Bi1 Na1 O6 Ti2 (space group C2/m) by HSE06+D3(BJ)-ATM → calculated largest spacing between adjacent energy levels near the Fermi level 4.144 eV, calculated occupied-unoccupied gap 4.144 eV [observed: Na0.5Bi0.5TiO3 (alloy, R3c): optical gap 3.03 eV (ceramic, direct-gap Tauc plot, UV-visible Tauc plot)]
O3 Sr1 Ti1 (space group P63/mmc) by PBEsol → calculated largest spacing between adjacent energy levels near the Fermi level 1.823 eV, calculated occupied-unoccupied gap 1.823 eV [observed: O3 Sr1 Ti1 (Pm-3m): band gap 3.2 eV (powder, photoelectrochemical photocurrent spectrum)]
CuPt-ordered GaP0.5As0.5 by HSE06@PBE → calculated largest spacing between adjacent energy levels near the Fermi level 1.797 eV, calculated occupied-unoccupied gap 1.797 eV [observed: GaP0.5As0.5 (alloy, F-43m): band gap 2.0 eV (300 K)]
Cd1 Se4 Y2 (space group I41/amd), sulfur-for-selenium substitution (S(Se)), 1 in every 16 substituted by PBE → calculated largest spacing between adjacent energy levels near the Fermi level 0.592 eV, calculated occupied-unoccupied gap 0.592 eV
Ba1 Hf1 O6 Sr1 Ti1 (space group F-43m) by HSE06 → calculated largest spacing between adjacent energy levels near the Fermi level 4.037 eV, calculated occupied-unoccupied gap 4.037 eV
BiSbSe3, Mg substituting for Bi in a sheet, 1 in 4 by LAK → calculated largest spacing between adjacent energy levels near the Fermi level 1.157 eV, calculated occupied-unoccupied gap 0.000 eV
WSTe, sheet by HSE06 → calculated largest spacing between adjacent energy levels near the Fermi level 1.691 eV, calculated occupied-unoccupied gap 1.691 eV
GaBP2 (space group P3m1), Si substituting for Ga, 1 in 9 by PW91 → calculated largest spacing between adjacent energy levels near the Fermi level 0.494 eV, calculated occupied-unoccupied gap 0.000 eV